* rhombohedral bismuth(III) selenide: revPBE+D3 C33 55.2 GPa, C44 36.5 GPa, C66 34.0 GPa
* wittichenite BiCu3S3: r2SCANh (remark: the highest of several in any direction) ω_LO(Γ) 345 1/cm
* PbTaSe2 [P-6m2, hexagonal]: r2SCAN, corrected for spin-orbit coupling ΔE_f -0.76 eV atom⁻¹
* Ag7PbP3S12 [P21/c, monoclinic]: r2SCAN-L cell length a 10.909 angstrom, lattice parameter b 9.933 angstrom, cell parameter along the c axis 21.424 angstrom, β 118.99 °
* Bi4GeTe7 [P-3m1, trigonal], on the r2SCAN+rVV10 structure: TASK calculated bandgap 1.12 eV; vs lab value: band gap 0.21 eV (electrical resistivity)
* KYbSiS4 [P21, monoclinic]: DFT-PBEsol Yb spin moment 0.56 μB
* ZnSc2S4 thiospinel: AM05 volume 20.2 Å³ per atom
* Ba2SmInTe5 [Cmc21, orthorhombic]: HSEsol (remark: 4f levels left out) calculated bandgap 1.32 eV
* diyttrium carbide electride: RPBE ΔE_f -0.30 eV atom⁻¹
* Rb2CuCl4 (rubidium tetrachlorocuprate) [Cmce, orthorhombic]: revTPSS C33 24.5 GPa, C44 12.7 GPa, C66 5.2 GPa
* α-gallium telluride: revPBE (remark: it relaxed far from the starting structure; the highest of several in any direction) ω_LO(Γ) 256 1/cm
* PbCu2O2 [C2/c]: DFT-HSE06 calculated bandgap 1.83 eV; vs lab value: band gap 1.7 eV (powder, optical measurement)